Computed values

Task: estimate the DFT-PBEsol result for a (10-10) film of MgO (about 12 Å thick, with Zn for the outermost Mg).
Answer: mean nearest-neighbor separation 1.992 Å, distance between the outermost atomic planes 10.01 Å and distance from a substituted site to the nearest host atom in the film 1.969 Å

Q: What does DFT-PBE give for As substituting for S in Sn5S2Se3 [C2/m] (1 in 6)?
A: The substitution energy E_sub is 1.0 eV.

Q: What does DFT-r2SCAN give for an atomically thin sheet of WMoP₂Br₂ (remark: doubtful)?
A: The electron affinity χ is 3.0 eV.

Q: What does DFT-PBEsol give for scheelite-type ReNaO₄?
A: The theoretical density is 5.425 g cm⁻³, the mean nearest-neighbor separation is 1.875 Å, the lattice parameter a is 5.382 Å and the mean bond length at the Na site for 8-fold coordination is 2.562 Å.
Experimentally, it has a density of 5.24 g/cm³ and a = 5.37, c = 11.74 Å (H0_4 type).

Task: estimate the DFT-PBEsol result for monoclinic TiGe₂O₆ [C2, #5].
Answer: atomic volume 15 Å³ per atom

Task: estimate the DFT-PBEsol result for a neutral Ga vacancy (V_Ga) (site 5 of 6) in trigonal Al₂Ga₆P₇As [P3m1, #156] (48-atom simulation cell, with respect to the elemental phases).
Answer: formation energy E_f 4.0 eV

Task: estimate the DFT-PBE result for trigonal hafnium titanium nitride (HfTi₂N₃) [P3̄m1, #164].
Answer: average DOS within approximately ±0.4 eV of the Fermi level 0.376 states/eV per atom

Task: estimate the DFT (LDA) result for H substituting for O in cuprite-type Ag2O [Pn-3m] (1 in 8).
Answer: ⟨dNN⟩ (dopant site, 4-fold coordination) 1.865 Å and relative change in volume per atom -6.662 %

Task: estimate the DFT-r2SCAN result for orthorhombic titanium oxide (TiO₂) [Pnma, #62].
Answer: atomic volume 17 Å³ per atom
Experimentally, TiO2 (P42/mnm) has a volume of 10.40 Å³/atom (diffraction).

Task: estimate the DFT-PBE result for a (110) thin film of intermetallic Au₂Al (about 9 Å thick, with beryllium in place of the outermost aluminum) (remark: doubtful).
Answer: average DOS within approximately ±0.2 eV of the Fermi level 0.302 states/eV per atom

Task: estimate the DFT-PBE result for a substitutional Pb impurity at the Ta site (Pb_Ta) (site 2 of 2) in monoclinic hafnium tantalum niobium carbide (Hf₂Ta₂NbC₅) [Cm, #8] (1/6 substitution) (remark: doubtful: it relaxed to a cell whose proportions differ from the given one's by over 8%).
Answer: substitution energy E_sub 7.7 eV

Q: What does optB88-vdW give for the (112̄0) facet of 2H-AlCuO₂ (slab thickness = 4.3 Å)?
A: The E_vac − E_VBM is 5.0 eV.